Calculated properties

When cubic In3BSb4 (space group P-43m, No. 215) is calculated with LDA, the volume is 29 Å³/atom. We ran PBE on rock-salt LuS and found that its volume is 19 Å³/atom. When it is measured, the volume is 19.12 Å³/atom (diffraction).